Simulation summary

Compound	Symmetry	Theory	Result	experiment
cobalt trifluoride	P4_2/mnm	r²SCAN+U	largest altermagnetic band splitting 0.23 eV; mean altermagnetic band splitting 0.038 eV; stabilization energy of the best altermagnetic state over the best non-altermagnetic state 11.1 meV per magnetic atom	-
NaLiMnO2	P3m1	r2SCAN	crystallographic density Dx 3.49 g/cm³; formation energy ΔEcp relative to the most competing phases 49 meV per atom; E_coh 4.11 eV atom⁻¹	-
VMnSi	Pnma	r2SCAN	crystallographic density Dx 5.83 g/cm³; formation energy ΔEcp relative to the most competing phases 39 meV per atom; E_coh 4.63 eV atom⁻¹; density of states at the Fermi energy 0.33 per eV per atom	-
Rb2Te2	I4/mmm	HSE06	calculated minimum direct band gap 1.61 eV	-
CsAgZrSe3	Cmcm	PBE	E_f -1.1 eV atom⁻¹	-
GdYCu2Te4	Cccm	r2SCAN	magnetic moment 0.0 μ_B/atom	-
Li2CuO2	Immm	r2SCAN	mean atomic volume 10 A^3/atom	volume = 9.80 Å³/atom (diffraction)
TlAl2TeBr5	P-1	the Bethe-Salpeter equation (on r²SCAN's bands)	Eb^BSE (lowest singlet exciton) 1.296 eV; energy of the first bright exciton relative to the lowest singlet exciton 489 meV; offset above S1 of the lowest singlet exciton that is not optically dark 424 meV; total oscillator strength per unit volume of the lowest-energy bright exciton 0.25 per nm³; polarization-maximized oscillator strength of the lowest bright excitonic transition 0.7 per nm³; energy of the lowest singlet exciton relative to the lowest triplet 413.2 meV	-